DFT results

[r²SCAN] FeCN2 [No. 166], lattice parameters set to MnCN2 values: net spin moment = 0.0 μ_B/atom
[MACE-MPA-0+D3(BJ) (machine-learned potential)] In3AsS3 [Cm], +1.5% uniaxial strain along [001] (remark: without LO-TO splitting): maximum zone-center phonon frequency (no LO-TO splitting) = 330 cm^-1
[vdW-DF3-opt2] TlNaS [No. 129]: CBM effective mass = 0.26 m0
[PET-OMat-S (machine-learned potential)] TiRuFeGe [No. 216]: longitudinal sound speed in the polycrystalline material = 6.453 km s⁻¹, speed of sound (shear waves, polycrystal) = 3.563 km s⁻¹, Debye characteristic temperature from elastic data = 500.4 K
[r²SCAN] Pb4PtS4Se [No. 166]: calculated band gap Eg = 0.0 eV
[HSE06] SrTa2S5O [No. 8] (remark: doubtful): hole eff. mass (directional harmonic avg.) = 0.740 m0
[SevenNet-l3i5 (machine-learned potential)] OsSi2 [No. 123] (remark: without LO-TO splitting): maximum zone-center phonon frequency (no LO-TO splitting) = 516 cm^-1
[PBEsol] Cd2Hg2SeTe3 [No. 156]: bulk modulus B0 = 43 GPa
[PBEsol] WMo5 [No. 164]: (ρλ)_c = 6.263 10⁻¹⁶ Ω m²
[PET-OMAD-S+D3(BJ) (machine-learned potential)] KNaTeBr4Cl2 [No. 5] (remark: doubtful: it relaxed to a cell whose proportions differ from the given one's by over 8%): E_f = -1.2 eV atom⁻¹
[r²SCAN] CaGa3Al [No. 107], at p = 4 GPa: unit-cell parameter a = 4.252 Å, unit-cell parameter c = 10.54 Å, theoretical density = 4.813 g/cm³, nearest-neighbor distance averaged over all atoms = 2.635 Å, minimum distance from Ga to its nearest neighbors = 2.430 Å, maximum first-shell Ga–neighbour separation r_max = 2.562 Å
[HSE06] VZrTa2Ge2 [I4mm]: calculated band gap Eg = 0.0 eV
[SOGGA] HfTiNb6 [Cmmm]: calculated band gap Eg = 0.0 eV
[MACE-MPA-0 (machine-learned potential)] Hf2V3Cu [No. 166]: volume = 16 Å³/atom
[PBEsol] Ni7Ag [No. 225], lattice parameters set to Pd7Ag values (remark: without LO-TO splitting): maximum zone-center phonon frequency (no LO-TO splitting) = 161 cm^-1
[rVV10] ZrTiTe4 [No. 10], -1% uniaxial strain parallel to [001]: volume = 30 Å³/atom
[WC] Au3Ag [No. 65]: density of electronic states g(E) within roughly 0.4 eV on either side of the Fermi level = 0.302 states/eV per atom
[PBEsol+SOC] SrNiCu2 [No. 160]: calculated band gap Eg = 0.0 eV
[r2SCAN+D3(BJ)] HfIr2Ga [No. 139]: density of electronic states g(E) within roughly 0.2 eV on either side of the Fermi level = 0.203 states/eV per atom, average electron speed at the Fermi level = 9.406 10⁵ m/s
[MS1] VMo2CrO6 [No. 146] (remark: doubtful: it includes the strain energy of another functional's geometry): E_f = -1.8 eV atom⁻¹
[HSE06] GaAlB3N5 [No. 160] (remark: without LO-TO splitting): maximum zone-center phonon frequency (no LO-TO splitting) = 1258 cm^-1
[WC] MgYNS [P4/mmm]: CBM effective mass = 0.32 m0
[SCAN+rVV10] Ca2Co4Si2GeSb [Amm2] (remark: doubtful: it includes the strain energy of another functional's geometry): E_f = -0.5 eV atom⁻¹
[vdW-DF] HfMo2O8 [No. 164], under biaxial strain of -3.6% in the (0001) plane, other dimensions fixed (remark: doubtful: it relaxed to a cell whose proportions differ from the given one's by over 8%): energy relative to the unstrained structure = 27.27 meV/atom, mean in-plane stress σ∥ (positive = tensile) = -7.939 GPa
[LDA] Ga2Al5As2Sb5 [No. 160] (remark: doubtful: the gap is so narrow that the bands may be inverted): CBM effective mass = 0.08 m0
[PBEsol] zircon-type YVO4, biaxially strained by -4.5% in the (001) plane: volume = 12 Å³/atom [observed: unstrained YVO4 (I41/amd): volume = 13.28 Å³/atom (diffraction)]
[PBEsol] Zr4CN [No. 65], under biaxial strain of +2% in the (010) plane, other dimensions fixed: calculated band gap Eg = 0.0 eV
[PBEsol] Sn2ZnN [No. 194], lattice parameters set to Ti2ZnN values: lowest optical phonon frequency at Γ (imaginary shown as negative) = 64.36 cm^-1
[DD-r2SCANH] Sn3GeSe4 [No. 6]: calculated min. direct gap = 1.450 eV
[HSE06] KBe2BO3F2 [No. 155], biaxially strained by -0.75% in the (10-10) plane: calculated min. direct gap = 8.188 eV [observed: unstrained KBe2BO3F2 (R32): optical gap = 8.43 eV (UV absorption edge)]
[r²SCAN] Si2Ge3C [No. 44], biaxially strained by +0.5% in the (001) plane (remark: without LO-TO splitting): maximum zone-center phonon frequency (no LO-TO splitting) = 647 cm^-1
[HSE06] Cu3CeBi2 [No. 164]: volume = 22 Å³/atom